Task: estimate the LDA result for ordered InP0.2As0.8 [I-4] (uniaxially strained by -2% along [100]).
Answer: V/N 27 Å3/atom

In experiments on unstrained MnRuAs (P-62m), the net moment is 1.32 μB/atom (from the saturation magnetisation).
Q: What does PBEsol give for MnRuAs [P-62m] (+1.5% biaxial strain in the (0001) plane)?
A: The net magnetization is 1.3 μB/atom.

Task: estimate the vdW-DF-cx result for CuCdAuLa [F-43m].
Answer: electronic density of states near the Fermi level (within about 0.2 eV) 0.875 states/eV per atom and ⟨vF⟩ 4.562 10⁵ m/s

Task: estimate the LDA result for ZrTe2 [P-3m1] (+2.25% (0001) biaxial strain).
Answer: V/N 29 Å3/atom

Q: What does PBE give for ordered W0.5Mo0.5N [Pmma] ((010)-plane biaxial strain: +2.4%, cell clamped out of plane) (remark: doubtful: the k-mesh, or the interpolation on it, may be too coarse)?
A: The electronic density of states near the Fermi level (within about 0.2 eV) is 0.490 states/eV per atom.

Q: What does GFN1-xTB (tight binding) give for wurtzite BeTe?
A: The G_VRH is 59.07 GPa, the E_VRH is 144.9 GPa, the elastic stiffness constant C11 is 172.7 GPa, the elastic stiffness constant C12 is 53.37 GPa, the elastic stiffness constant C13 is 35.18 GPa and the elastic stiffness constant C33 is 201.5 GPa.

Q: What does PBE give for GaSc2InN4 [I-4m2]?
A: The calculated Eg^dir is 1.630 eV.

Task: estimate the LDA result for AlGaIn2Sc4N8 [Cm] (remark: doubtful).
Answer: electron band mass 0.41 m0

Task: estimate the MACE-MPA-0 (machine-learned potential) result for In2PSb [P3m1].
Answer: G_VRH 19.69 GPa, E_VRH 52.19 GPa, elastic stiffness constant C11 75.09 GPa, elastic stiffness constant C12 41.07 GPa, elastic stiffness constant C13 29.90 GPa and elastic stiffness constant C33 95.82 GPa

Q: What does r²SCAN give for SnZnAg6 [Pmm2] (under 5 GPa)?
A: The electronic density of states near the Fermi level (within about 0.2 eV) is 0.310 states/eV per atom.

Task: estimate the r²SCAN result for Ga2InSbAs2 [P3m1] (remark: without LO-TO splitting).
Answer: highest-frequency Γ mode without LO–TO splitting 254 1/cm

Q: What does revPBE give for NiPd [Pmmn] (collinear AFM, moments changing sign from one (010) plane to the next)?
A: The largest atomic spin magnetic moment is 0.484 μB.